AlFe2Ge in P4/mmm
functional: PBEsol
density of states within about 0.4 eV of the Fermi energy: 0.876 states/eV per atom
highest spin magnetic moment among all atomic sites: 0.000 μB
DOS spin polarization near EF: -2.68 %

Bi2Cs3 in C2/c
functional: WC
density of states within about 0.4 eV of the Fermi energy: 0.883 states/eV per atom

In6Pd6Ca in C2/m
functional: rev-vdW-DF2
density of states within about 0.4 eV of the Fermi energy: 0.470 states/eV per atom

GaRu4Ti5 in P4/mmm
functional: PBEsol
density of states within about 0.4 eV of the Fermi energy: 0.586 states/eV per atom

WV2O6 in P42/mnm
functional: r2SCAN
density of states within about 0.4 eV of the Fermi energy: 0.366 states/eV per atom
DOS spin polarization near EF: 99.20 %
highest spin magnetic moment among all atomic sites: 1.566 μB
experimental value: ordered moment = 0.9 μB (for V, neutron powder diffraction)

In2AlGaCo3 in C2/m
functional: PBEsol
density of states within about 0.4 eV of the Fermi energy: 0.606 states/eV per atom
DOS spin polarization near EF: -2.20 %
highest spin magnetic moment among all atomic sites: 0.351 μB
ΔE_mix vs. R-3m Co3GaAl3 and R-3m Co3GaIn3: 36.31 meV atom⁻¹

delta-Sb2Te, scandium replacing antimony (site 1 of 3), 1 in 24
functional: SCAN+rVV10
remark: doubtful
density of states within about 0.4 eV of the Fermi energy: 0.291 states/eV per atom

WNb2Si6 in C222
functional: HSE12s
density of states within about 0.4 eV of the Fermi energy: 0.228 states/eV per atom